DFT results

PBE+D3(BJ) gives WMoP₂Cl₂ (space group P3m1, #156) ((0001) biaxial strain, ε∥ = +2.25%) a lattice constant a of 3.194 Å and a cell length c of 12.22 Å.
revPBE gives the (010) surface plane of TiAl$_2$ (space group Cmmm) (18.2 Å film) an average DOS within approximately ±0.2 eV of the Fermi level of 0.459 states/eV per atom.
LDA (VWN)+U predicts that a sheet of NiGa2S4 (space group P-3m1) (2 layers) (remark: not the ground state) has a calculated energy band gap of 1.02 eV. In the lab, bulk NiGa2S4 (trigonal layered, P-3m1) shows an optical gap of 1.5 eV (single crystal, reflectance with Kramers-Kronig analysis).
r2SCAN gives rock salt niobium monocarbide an E$_f$ of -0.70 eV atom⁻¹. Experiment gives NbC (Fm-3m) a formation enthalpy of -139.8 kJ/mol (fcc, 298 K).
PBE predicts that a W atom occupying a Ta lattice site (site 1 of 3) in Ta$_3$MoS$_6$ (space group R3) (8.33% W) has an average DOS within approximately ±0.4 eV of the Fermi level of 0.516 states/eV per atom.
PBE gives N substituting for C (site 8 of 8) in TiSiC2 (space group P3m1) (1 in 24) a lattice constant a of 3.208 Å, a cell length c of 21.16 Å, an average bond length at the dopant site (4 nearest neighbors) of 1.990 Å and a per-atom volume change ΔV/V$_0$ of -0.405 %.
PBE+D3 gives a Sb atom occupying a N lattice site (site 1 of 6) in InGa$_5$N$_6$ (space group Cm) (1 in 18) (remark: doubtful: it includes the strain energy of another functional's geometry) a substitution energy of 5.65 eV.
PBEsol predicts that the (101) surface plane of HfWO$_4$ (space group P4/mmm) (11.4 Å film) has a mean nearest-neighbour distance of 2.071 Å, an extent of the slab's atomic coordinates along the surface normal of 10.37 Å and a minimum interatomic distance of 1.946 Å.
MACE-MPA-0 (machine-learned potential) predicts that a neutral La vacancy in LaGaTe$_3$ (space group P3m1) (35-atom cell, from the pure elements) (remark: doubtful: it includes the strain energy of another functional's geometry) has a defect formation energy of 4.83 eV.
r2SCAN predicts that a neutral Hf-on-Mg antisite (4-fold site) in Mg4HfZrO8 (space group C2/m) (28-atom cell) has a calculated largest eigenvalue gap in the neighborhood of the Fermi level of 4.076 eV and a calculated electronic gap between occupied and empty levels of 0.321 eV.
optB86b-vdW gives layered LCO (remark: doubtful: it includes the strain energy of another functional's geometry) an E$_f$ of -1.72 eV atom⁻¹. Experimentally, it has a formation enthalpy of -678.1 kJ/mol (powder, 298 K, high-temperature oxide melt drop solution calorimetry).
HSE06 gives HfSnZr$_2$O$_6$S$_2$ (space group Fmm2) a calculated largest eigenvalue gap in the neighborhood of the Fermi level of 3.153 eV and a calculated electronic gap between occupied and empty levels of 3.153 eV.
PBEsol gives the (11$\bar{2}$0) surface plane of Mg$_4$SSe$_3$ (space group P$\bar{6}$m2) (4.5 Å film) a calculated energy band gap of 2.66 eV.
r2SCAN gives a neutral Fe vacancy in rhombohedral bismuth ferrite (space group R3c) (30-atom cell) a mean outward relaxation of the nearest neighbours around the defect of 0.192 Å and a displacement d$_{max}$ of the most displaced host atom of 0.269 Å.
PBE gives a Hf atom occupying a Ti lattice site (next to 3 S and 3 Se) in Ti$_3$SeS$_2$ (space group Cm) (1 in 18) (remark: doubtful: it includes the strain energy of another functional's geometry) a substitution energy of 0.01 eV.
vdW-DF2 gives a Zn atom occupying a Ga lattice site (site 1 of 3) in Ga$_3$Al$_2$As$_5$ (space group Cm) (1 in 9) (remark: doubtful: it includes the strain energy of another functional's geometry) a substitution energy of 0.47 eV.